Calculations on ZnB₂S₄ (Pc) with DFT-r2SCAN yield a formation energy of -0.58 eV/atom.
With r²SCAN+U, we obtain for TcNbCrO₆ (P4₂nm) a formation energy of -2.41 eV/atom.
With DFT-r2SCAN, we obtain for Fe2IrH (P-3m1) a formation energy of -0.03 eV/atom.
Calculations on SrLiSb (Pnma) with DFT-r2SCAN yield a formation energy of -1.14 eV/atom.
With DFT-r2SCAN, we obtain for FeMnSiN₃ (Cc) a formation energy of -0.72 eV/atom.
Calculations on AuRbTe (Pmma) with DFT-PBE yield a formation energy of -0.69 eV/atom.
With DFT-r2SCAN, we obtain for VSr₂TlO₆ (P2₁/c) a formation energy of -2.40 eV/atom.
Calculations on Cu₂Te (cuprous telluride) (Fm3̄m) with r²SCAN+rVV10 yield a formation energy of 0.11 eV/atom. In the lab, Cu2Te (phase not stated) shows a formation enthalpy of -10 kcal/mol (298 K).
With r²SCAN+U, we obtain for CrBe₂F₇ (R3̄m) a formation energy of -3.30 eV/atom.
Calculations on FeF4 (I4/m) with r²SCAN+U+rVV10 yield a formation energy of -2.04 eV/atom.
With DFT-r2SCAN, we obtain for GeF₄ (germanium(IV) fluoride) (I4/mmm) (treated as non-magnetic) a formation energy of -2.51 eV/atom.
With r²SCAN+U, we obtain for CoI₂ (cobalt diiodide) (I4̄3m) a formation energy of -0.31 eV/atom. Measurements on CoI2 (P-3m1) find a formation enthalpy of -88.7 kJ/mol (298 K).
Calculations on SrBaSbI (R3m) with DFT-r2SCAN yield a formation energy of -1.63 eV/atom.
With r²SCAN+rVV10, we obtain for N₂O₄ (nitrogen tetroxide) (C2/m) (treated as non-magnetic) a formation energy of -0.18 eV/atom.
With r²SCANh, we obtain for SnAgLa₃S₇ (P6₃) a formation energy of -1.80 eV/atom.
Calculations on K₂SnBr₆ (potassium hexabromostannate(IV)) (R3̄) with r²SCAN+rVV10 yield a formation energy of -1.36 eV/atom. Measurements on K2SnBr6 (phase not stated) find a formation enthalpy of -1218 kJ/mol (298 K).
With DFT-r2SCAN, we obtain for CoB₂ (cobalt diboride) (P6/mmm) a formation energy of 0.08 eV/atom.
Calculations on MgAl₂H₈ (magnesium tetrahydroaluminate) (C2/m) with vdW-DF-cx yield a formation energy of -0.06 eV/atom. When MgAl2H8 (P-3m1) is measured, the formation enthalpy is -70.6 kJ/mol (powder, 298.15 K, calorimetry).
With r²SCAN+U, we obtain for TiBa₂SiO₆ (P2₁/m) a formation energy of -3.29 eV/atom.
Calculations on LiUCoIr5 (P4/mmm) with DFT-PBE yield a formation energy of -0.32 eV/atom.
Calculations on MnThN2 (P3121) with DFT-r2SCAN yield a formation energy of -1.26 eV/atom.
Calculations on SrV₂O₆ (strontium metavanadate) (C2/m) with r²SCAN+rVV10 yield a formation energy of -2.81 eV/atom.
With DFT-PBE, we obtain for loellingite iron diarsenide a formation energy of -0.26 eV/atom. When it is measured, the formation enthalpy is -44 kJ/mol (orthorhombic).
With DFT-r2SCAN, we obtain for Ti₂CaO₅ (Cmcm) a formation energy of -3.33 eV/atom.